Simulation summary

At the r²SCAN level, chalcopyrite LiGaSe<sub>2</sub> shows a formation energy of -1.06 eV/atom. At the r²SCAN level, Fe<sub>5</sub>GeB<sub>2</sub> (space group I4/mcm) shows a formation energy of -0.16 eV/atom. At the r2SCAN with independent particles and HSE06's gap, at long wavelengths level, Zn(N<sub>3</sub>)<sub>2</sub> (space group C2) shows a Δn(ω→0) in the IPA of 0.641 and an independent-particle refractive index in the long-wavelength limit of 1.86. At the r2SCAN+U, with HSE06's ε∞ level, Ba8Mn8O21 (space group Pm) shows a maximum phonon frequency ω<sub>max</sub> at Γ (with NAC) of 714 cm⁻¹ and a Δn(0) of 0.664. According to Boltzmann equation in PBEsol, MgVO<sub>3</sub> (space group Cmcm) (temperature: 300) (remark: without scattering by spins) has an average phonon thermal conductivity at 300 K from Boltzmann transport with the PBEsol functional of 10.62 W/(m K), a phonon thermal conductivity κ<sub>ph</sub> in the direction where it is lowest, from the Boltzmann equation with the PBEsol functional at 300 K of 9.09 W/(m K) and a max/min anisotropy ratio of κ<sub>lat</sub> at 300 K from Boltzmann transport calculations using the PBEsol functional of 1.30. At the r2SCAN with independent particles and HSE06's gap, where absorption reaches 1 per μm level, La2I3Cl3 (space group P-6) (gap: HSE06, wavelength: 589, thickness: 500) shows an absorption onset (α = 1 μm⁻¹) of 3.95 eV. At the r2SCAN+rVV10 level, Na<sub>3</sub>Ag<sub>4</sub>Sb<sub>4</sub> (space group Immm) shows a crystallographic density D<sub>x</sub> of 6.22 g/cc, an energy relative to the most stable decomposition products of 29 meV per atom, a cohesion energy of 2.69 eV/atom and a density of states at the Fermi level of 0.33 per eV per atom. At the HSE06 level, MnSn<sub>2</sub>O<sub>6</sub> (space group P4<sub>2</sub>/mnm) shows a calculated band-gap energy of 2.47 eV. At the r²SCAN level, Mg<sub>2</sub>Ga<sub>5</sub> (space group I4/mmm) shows a V/N of 18.5 Å3/atom. According to r²SCAN, GaP has a V/N of 20.3 Å3/atom. In experiments on it, the volume is 20.24 Å³/atom (diffraction). At the HSE06 level, CsNaTiO3 (space group Cmcm) shows a calculated E<sub>g</sub>^dir of 5.23 eV. According to r2SCAN+rVV10, PdSeO<sub>4</sub>(20-1) surface (space group C2/c) has a surface energy per unit area of 0.91 J/m^2. At the r2SCAN+rVV10 level, SrCaSn (space group Pnma) shows a lattice thermal conductivity along the a axis at 300 K from the Boltzmann transport equation with r2SCAN of 1.97 W/(m K), a lattice contribution to the thermal conductivity along b at 300 K (Boltzmann transport, r2SCAN meta-GGA) of 2.42 W/(m K), a lattice thermal conductivity κ<sub>L</sub> in the c direction at 300 K from the phonon BTE with the r2SCAN functional of 2.11 W/(m K), a Λ<sub>50</sub> at 300 K (phonon BTE, r2SCAN) of 26.2 nm, a mean κ<sub>lat</sub> at 300 K with no phonon–isotope scattering (r2SCAN phonon BTE) of 2.20 W/(m K) and a r2SCAN BTE 4ph share of heat-carrying phonon scattering at T = 300 K of 11.3 %. According to r2SCAN+U with independent particles and r2SCAN+U's gap, where absorption reaches 1 per μm, Cu<sub>2</sub>CoSiO<sub>5</sub> (space group C2/m) has an absorption onset (α = 1 μm⁻¹) of 2.07 eV. At the r²SCAN level, BaGa<sub>4</sub>O<sub>7</sub>(111) surface (space group C2/c) (remark: perhaps lowered by a distortion) shows a surface energy per unit area of 1.06 J/m^2. At the HSE06 level, alpha-PbO2-type SnO2 (space group Pbcn) shows a calculated band-gap energy of 3.22 eV. Experiment gives SnO2 (Pbcn) a band gap of 3.74 eV (film, optical transmission). At the r²SCAN level, Y<sub>3</sub>Zr<sub>2</sub>N<sub>4</sub> (space group P-3m1) shows a CIELAB a* − b* of -37.3. According to r²SCAN, the (100) surface of Mn5Ga6 (space group C2/m) has an E<sub>vac</sub> − E<sub>F</sub> of 4.53 eV. At the r2SCAN, of the electrons alone, at long wavelengths level, Zn<sub>4</sub>O<sub>3</sub>S (space group I-42m) shows an optical anisotropy Δn of 0.033 and a refractive index of 2.215. According to r2SCAN+rVV10, Mg<sub>3</sub>CdS<sub>4</sub> (space group P-43m) has a hydrostatic piezoelectric coefficient d<sub>h</sub> of 0.0 pC/N, a largest shear piezoelectric strain constant of 11.1 pC/N and a max. thickness-shear k² of 5.74 %. According to r²SCAN, CuCd<sub>2</sub>GaSe<sub>4</sub> (space group I-42m) has a lattice thermal conductivity along the a axis at 300 K from the Boltzmann transport equation with r2SCAN of 3.81 W/(m K), a lattice contribution to the thermal conductivity along b at 300 K (Boltzmann transport, r2SCAN meta-GGA) of 3.81 W/(m K), a lattice thermal conductivity κ<sub>L</sub> in the c direction at 300 K from the phonon BTE with the r2SCAN functional of 3.57 W/(m K), a Λ<sub>50</sub> at 300 K (phonon BTE, r2SCAN) of 115.6 nm, a mean κ<sub>lat</sub> at 300 K with no phonon–isotope scattering (r2SCAN phonon BTE) of 3.76 W/(m K) and a r2SCAN BTE 4ph share of heat-carrying phonon scattering at T = 300 K of 17.7 %. According to r2SCAN with independent particles and HSE06's gap, Hf2ZrN4 (space group Pnma) has a spread in the absorption edge across light polarizations of 0.19 eV, an independent-particle electronic dielectric constant of 8.32, a theoretical maximum solar cell efficiency for a film 500 nm thick of 14.1 % and an α(589 nm) of 0.07 per μm. According to HSE06, KGdO<sub>2</sub> (space group R-3m) has a calculated band-gap energy of 5.36 eV. At the r2SCAN+DMFT on the frontier bands at 600 K with U = 1.9 eV and J = 0.29 eV level, MgRuO<sub>4</sub> (space group P2/c) (u: 1.9, j: 0.29, bands: r2scan, kelvin: 600) shows a z component of the instantaneous local moment in frontier-band DMFT of 1.93 Bohr magnetons. At the r²SCAN level, Sr<sub>2</sub>PtGa (space group Amm2) shows a calculated band-gap energy of 0.00 eV. According to HSE06 with spin-orbit coupling where it matters, averaged at 300 K, over all directions, langasite-type Ca<sub>3</sub>Ga<sub>3</sub>TaSi<sub>2</sub>O<sub>14</sub> (carriers: holes) has an average hole effective mass (HSE06) of 7.83 m_0. At the r²SCAN level, V<sub>4</sub>WCr (space group Cmmm) shows a bulk modulus K of 175 GPa. According to r2SCAN+rVV10, Si<sub>2</sub>TeS<sub>2</sub> (space group Cc) has a net magnetic moment μ of 0.00 μB per atom. At the r²SCAN level, Mg<sub>2</sub>GeO<sub>4</sub> (space group P4<sub>1</sub>22) (non-spin-polarized) shows a G of 85.9 GPa and a Young's modulus of 220 GPa. Measurements on Mg2GeO4 (spinel, Fd-3m) find a shear modulus of 110 GPa (single crystal, 298 K). According to HSE06, SrGeOSe2 (space group P212121) has a calculated band-gap energy of 3.40 eV. In the lab, SrGeOSe2 (P212121) shows a band gap of 3.16 eV (orthorhombic). At the r²SCAN level, Ni5Ge (space group Cmmm) shows a largest atom-resolved magnetic moment of 0.53 Bohr magnetons, a magnetisation μ<sub>0M</sub> of 0.38 T, an abs((N_↑ − N_↓)/(N_↑ + N_↓)) at E<sub>F</sub> of 55 % and a lowest energy among non-FM spin configurations, referenced to FM of 15 meV per magnetic atom. According to perturbation theory (r2SCAN), LiInS<sub>2</sub> (space group Pna2<sub>1</sub>) has an ε<sub>inf</sub> specified in the AMSET settings of 4.6.